{"compound": "MgZnO2", "space_group": "P4mm", "system": "+0.75% uniaxial strain along [001]", "method": "DFT-PBEsol", "energy relative to the unstrained cell [meV/atom]": 0.284, "uniaxial stress, positive in tension [GPa]": 1.425}
{"compound": "ordered Cd0.5Zn0.5S", "space_group": "P6_3mc, No. 186", "system": "-1% equibiaxial strain in (10-10)", "method": "GLLB-SC", "hole mass (harmonic mean over directions) [m_e]": 0.541}
{"compound": "WFeCo3Cu3", "space_group": "P-4m2, No. 115", "method": "DFT-PBE", "density of states within about 0.2 eV of the Fermi level [states/eV per atom]": 0.958, "spin polarisation near the Fermi level [%]": -34.74, "largest spin moment on one atom [μB]": 2.753}
{"compound": "matlockite (PbFCl)", "system": "uniaxially strained by -4.5% along [001]", "method": "DFT-PBEsol", "volume [Å³ per atom]": 20, "experiment": "unstrained PbFCl (P4/nmm): volume 20.31 Å³/atom (diffraction)"}
{"compound": "Ga5AlN6", "space_group": "P31m", "system": "+1.5% biaxial strain in the (0001) plane", "method": "DFT (LDA)", "volume [Å³ per atom]": 12}
{"compound": "cubic lanthanum cobaltite", "space_group": "Pm-3m, No. 221", "method": "DFT-PBEsol", "remark": "doubtful", "largest spin moment on one atom [μB]": 1.331}
{"compound": "manganese tetraphosphide", "space_group": "I4/mmm, No. 139", "system": "relaxed from Immm", "method": "DFT-PBE", "remark": "not the ground state", "density of states within about 0.2 eV of the Fermi level [states/eV per atom]": 0.501, "spin polarisation near the Fermi level [%]": -8.19, "largest spin moment on one atom [μB]": 1.592}
{"compound": "Cs2SnBr3I3", "space_group": "Fmm2, No. 42", "method": "PET-OMat-S (machine-learned potential)", "volume [Å³ per atom]": 45}